## ordered HgSe0.25Te0.75 (P-43m, cubic), [111] axis strained uniaxially by -3.6%
PBE results
remark: without LO-TO splitting
highest zone-center phonon: 141 cm⁻¹

## β-Y2Si2O7 (C2/m), +0.5% uniaxial strain along [010]
AM05 results
computed smallest direct gap: 4.883 eV

## BaHgGeSe4 (Ama2), +5.4% shear strain between [001] and [010]
HSE06@PBE results
computed smallest direct gap: 2.200 eV
measured: unstrained BaHgGeSe4 (orthorhombic, Ama2): band gap 2.49 eV

## VSi2 (I4/mmm)
r2SCAN results
volume: 12.7 Å³ per atom
measured: VSi2 (P6422): volume 12.82 Å³/atom (diffraction)

## RbBiTe2 (P6_3/mmc, hexagonal)
WC results
formation energy: -0.66 eV per atom

## ordered Ga0.5Al0.5P (Ima2, orthorhombic)
PBEsol results
formation energy: -0.49 eV per atom

## TiSiC2 (R3m, rhombohedral), [0001] axis strained uniaxially by +1.2%
PET-OMAD-S (machine-learned potential) results
volume: 11.7 Å³ per atom

## RuCo3Si8 (Cmmm, orthorhombic), (001) in-plane biaxial strain of -1.5%
GFN1-xTB (tight binding) results
energy relative to the unstrained cell: 3.798 meV/atom
mean in-plane stress, positive in tension: -2.866 GPa